First-principles data

formula; symmetry; system; functional; remark; result; measured
NiRu; P4/mmm, No. 123; -; LDA (VWN); -; "density of states within about 0.2 eV of the Fermi energy 1.347 states/eV per atom; avg. Fermi velocity vF 3.776 10⁵ m/s"; -
Sr2ZnAsSb; P21/m, No. 11; -; MACE-MPA-0 (machine-learned potential); -; average volume per atom 31.7 Å^3/atom; -
HfTiS2Se2; C2/m; -; vdW-DF-cx; -; density of states within about 0.2 eV of the Fermi energy 0.118 states/eV per atom; -
TiIr; Pm-3m, No. 221; -; GGA-PBEsol; -; average volume per atom 14.7 Å^3/atom; TiIr (P4/mmm): volume = 14.74 Å³/atom (diffraction)
Sr3As2; P-3m1, No. 164; -; PET-MAD-S 1.6 (machine-learned potential); doubtful: it relaxed to a cell whose proportions differ from the given one's by over 8%; average volume per atom 33.7 Å^3/atom; -
TiAl5; C2/m; -; r²SCAN; -; "density of states within about 0.2 eV of the Fermi energy 0.622 states/eV per atom; orientation-averaged ρλ product 10.35 10⁻¹⁶ Ω m²"; -
Cu2GaAlTe4; I-4, No. 82; -; PET-OMAD-S+D3(BJ) (machine-learned potential); doubtful; "directionally averaged lattice thermal conductivity κL at 300 K 9.229 W/m·K; in-plane (⊥ c) lattice thermal conductivity at 300 K 9.487 W/m·K; κL along the c axis at 300 K 8.712 W/m·K; κl,avg (300 K, no isotope scattering) 9.413 W/m·K"; -
Ba2La2O2Se3; C2/m, No. 12; -; GGA-PBEsol; -; incompressibility 45 GPa; -
CuAl2AsSe2; I-4m2, No. 119; -; PET-OMAD-S (machine-learned potential); -; "single-crystal elastic constant C44 38.24 GPa; polycrystalline Poisson's ratio ν (Hill average) 0.323; vL (polycrystal) 4.909 km/s; polycrystalline transverse sound velocity 2.510 km/s; Debye temperature from elastic constants 299.8 K"; -
HfTa3Ga4Sb4; I4mm, No. 107; -; LDA (VWN); -; density of states within about 0.4 eV of the Fermi energy 0.536 states/eV per atom; -
VPd2Pt; P4/mmm; -1.6% biaxial strain in the (100) plane; LDA; -; net spin moment 0.30 μB/atom; -
BaGaSi; P-6m2, No. 187; -; PET-OMAD-S (machine-learned potential); -; average volume per atom 25.8 Å^3/atom; -